{"formula": "hcp Co", "lab value": "saturation moment per atom 1.72 μB (extrapolated to 0 K)", "xc": "PBE", "magnetization M [μ_B/atom]": 1.6}
{"formula": "Bi₂O₂Te", "sg": "I4/mmm", "xc": "LDA", "D(E) averaged from about 0.2 eV below to about 0.2 eV above EF [states/eV per atom]": 0.059}
{"formula": "LiGaS₂ (lithium gallium sulfide)", "sg": "P2₁", "case": "uniaxially strained by +1.2% along [100]", "xc": "PBEsol", "E(ε) − E(0) [meV per atom]": 0.397, "uniaxial stress (+ tensile, − compressive) [GPa]": 0.612}
{"formula": "rock-salt CsCl", "sg": "Fm3̄m", "case": "uniaxially strained by -1% along [111]", "lab value": "unstrained CsCl (Fm-3m): volume 43.24 Å³/atom (diffraction)", "xc": "PBEsol", "volume per atom [Å³ per atom]": 41}
{"formula": "Cr2MnB", "sg": "Pnma", "xc": "PBE", "magnetization M [μ_B/atom]": 0.0}
{"formula": "stannite Cu2CdSnS4", "sg": "I-42m", "xc": "PET-OMat-S (machine-learned potential)", "volume per atom [Å³ per atom]": 22}
{"formula": "RuCuAl₂ intermetallic", "sg": "Cmmm", "case": "-1.5% (100) biaxial strain, out-of-plane dimension fixed", "xc": "PBEsol", "remark": "doubtful", "E(ε) − E(0) [meV per atom]": 7.699}
{"formula": "NaZnVO4", "sg": "Cmcm", "xc": "PBE+U", "ΔHf [eV per atom]": -2.2}
{"formula": "SrTlMnO₃ (strontium thallium manganese oxide)", "sg": "Cmce", "xc": "PBE+U", "maximum local spin moment [μ_B]": 3.930}
{"formula": "Pb₂ZrSnO₆ (lead zirconium tin oxide)", "sg": "Cm", "xc": "r2SCAN", "reciprocal of the direction-averaged inverse hole effective mass [mₑ]": 0.694, "E − E(P4mm) [meV per atom]": -6.69}
{"formula": "ordered Cd₀.₅Zn₀.₅O", "sg": "P3m1", "case": "under biaxial strain of -1% in the (0001) plane", "xc": "PET-OMat-S (machine-learned potential)", "remark": "without LO-TO splitting", "highest optical phonon frequency at Γ [cm⁻¹]": 519}
{"formula": "Ta₃VO₁₀ (tantalum vanadium oxide)", "sg": "Pm", "case": "under biaxial strain of +2% in the (001) plane", "xc": "PBE", "volume per atom [Å³ per atom]": 14}
{"formula": "YCoGa₅ intermetallic", "sg": "P4/mmm", "xc": "PBE", "D(E) averaged from about 0.2 eV below to about 0.2 eV above EF [states/eV per atom]": 0.301}
{"formula": "BaSrHf₂O₆ (barium strontium hafnium oxide)", "sg": "Fm3̄m", "case": "under biaxial strain of -1% in the (111) plane", "xc": "PBEsol", "calculated smallest direct gap [eV]": 3.472}
{"formula": "SrSiCO", "sg": "P3m1", "xc": "LDA", "volume per atom [Å³ per atom]": 17}
{"formula": "ScAgZr2O6", "sg": "I-42m", "xc": "PBE", "remark": "doubtful: it includes the strain energy of another functional's geometry", "ΔHf [eV per atom]": -2.8}
{"formula": "Zn₄Sn₂SiGeO₁₂", "sg": "R3", "case": "P = 2.5 GPa", "xc": "PBE", "me* [mₑ]": 0.21}
{"formula": "TaNb2N3", "sg": "C2/m", "xc": "PBE", "D(E) averaged from about 0.4 eV below to about 0.4 eV above EF [states/eV per atom]": 0.380}
{"formula": "SnHfSi₂O₈", "sg": "C2", "xc": "PBE", "remark": "doubtful", "reciprocal of the direction-averaged inverse hole effective mass [mₑ]": 3.323}
{"formula": "ordered NbAs₀.₇₅P₀.₂₅", "sg": "C2", "case": "under biaxial strain of +1.6% in the (010) plane", "xc": "PBEsol", "calculated band gap [eV]": 0.0}
{"formula": "CdAuSb (cadmium gold antimonide)", "sg": "P4/nmm", "case": "P = 4 GPa", "xc": "LDA", "D(EF) [states/eV per atom]": 0.245}
{"formula": "B20 NiSi", "sg": "P213", "lab value": "NiSi (orthorhombic, Pnma): density 5.92 g/cm³ (theoretical density)", "xc": "PBE", "cell length a [Å]": 4.519, "calculated density [g cm⁻³]": 6.247, "average nearest-neighbor distance [Å]": 2.365}
{"formula": "TiVSi₂ (titanium vanadium silicide)", "sg": "Immm", "xc": "r2SCAN", "D(E) averaged from about 0.2 eV below to about 0.2 eV above EF [states/eV per atom]": 0.560, "⟨vF⟩ [10⁵ m/s]": 4.577}
{"formula": "fcc Al", "lab value": "volume 16.60 Å³/atom (diffraction)", "xc": "PBEsol", "volume per atom [Å³ per atom]": 16}
{"formula": "YMoSe₃ (yttrium molybdenum selenide)", "sg": "P3m1", "case": "uniaxially strained by -0.75% along [112̄0]", "xc": "LDA", "magnetization M [μ_B/atom]": 0.0}
{"formula": "Pb₅Zr₃Hf₂O₁₅ (lead zirconium hafnium oxide)", "sg": "R3m", "xc": "PBE", "me* [mₑ]": 0.37}
{"formula": "ordered HfS₀.₅Se₁.₅", "sg": "P3m1", "case": "under biaxial strain of +2% in the (0001) plane", "lab value": "unstrained HfS0.5Se1.5 (alloy, P-3m1): band gap 1.35 eV (300 K, optical absorption edge)", "xc": "LDA", "calculated smallest direct gap [eV]": 1.108}
{"formula": "Sr2OsH6", "sg": "Fm-3m", "xc": "HSE06@PBE", "calculated smallest direct gap [eV]": 3.764}
{"formula": "LuTaO₄ (lutetium tantalum oxide)", "sg": "P4̄m2", "case": "P = 10 GPa", "xc": "PBE", "calculated band gap [eV]": 2.1}
{"formula": "Ti₂IrCo₂Al intermetallic", "sg": "Amm2", "xc": "vdW-DF-cx", "calculated band gap [eV]": 0.0}
{"formula": "Al₂S₃ (aluminum sulfide)", "sg": "R3̄c", "case": "under biaxial strain of +2% in the (0001) plane", "xc": "SevenNet-l3i5 (machine-learned potential)", "remark": "without LO-TO splitting", "highest optical phonon frequency at Γ [cm⁻¹]": 397}
{"formula": "chalcopyrite MgSiN₂", "xc": "PBE", "volume per atom [Å³ per atom]": 11}